Ti5In in P2/m by DFT (r2SCAN) => volume 18 Å³ per atom
ordered BiSeI0.25Cl0.75 in Cm by PET-MAD-S 1.6+D3(BJ) (machine-learned potential) => shear modulus (Hill average) 11.97 GPa, Young's modulus (Hill average) 30.11 GPa, highest zone-centre vibration of the computed cell 207.4 cm⁻¹, energy of mixing from BiSeI and BiSeCl in the P63mc structure 4.961 meV/atom, Poisson's ratio (Hill average) 0.258
ilmenite-type MgTiO3 by DFT (PBEsol) => volume 10 Å³ per atom; vs experiment: volume 10.25 Å³/atom (diffraction)
ZrTi2N3 in P4/nmm by hybrid DFT (HSE06) => density of states within about 0.4 eV of the Fermi level 0.305 states/eV per atom
YRuGa5 in P4/mmm by MS2 => volume 18 Å³ per atom
BaAl2SiSe6 in P1 by DFT (r2SCAN) => static dielectric constant 13
Ba2SrO3 in Immm by DFT (PBEsol) => long-wavelength refractive index (mean over directions) 2.046
Ba4MgSn in P4/mmm by SCAN+rVV10 => volume 47 Å³ per atom
TiMo5RuAg in Pmm2 by HSE03 => computed band gap 0.0 eV
Y2VPO8 in I-4m2 by DFT (LDA) => longitudinal speed of sound in a polycrystal 7.254 km/s, transverse speed of sound in a polycrystal 3.646 km/s, elastic Debye temperature 530.4 K
ordered Mg0.5Cd0.5Se in P21/m by PET-MAD-S 1.6 (machine-learned potential) => volume 25 Å³ per atom
Pd3In2 in P-3m1 by DFT (PBEsol) => lowest optical phonon at the zone centre (negative if imaginary) 79.03 cm⁻¹
NaAlAsH in P63mc, uniaxial strain ε = -2% along [11-20] by DFT (r2SCAN) (remark: without LO-TO splitting) => highest zone-center phonon 1674 cm⁻¹
Y2NiMg in P4/mmm by MACE-MPA-0 (machine-learned potential) (remark: without LO-TO splitting) => highest zone-center phonon 201 cm⁻¹
HfTiBS in P63mc by DFT (r2SCAN) => phonon-limited resistivity at 300 K 26 μΩ cm
ordered LiIn0.5Al0.5Se2 in I-4 by DFT (r2SCAN) => hole mass (harmonic mean over directions) 0.659 m_e, highest zone-centre vibration of the computed cell 361.9 cm⁻¹